First-principles data

Measurements on TiO2 (P42/mnm) find an ionisation energy of 8 eV ((110) face). Within LDA, the rutile TiO2 (1 0 0) surface (6.9 Å thin film) is found to have an ionization energy of 8.08 eV.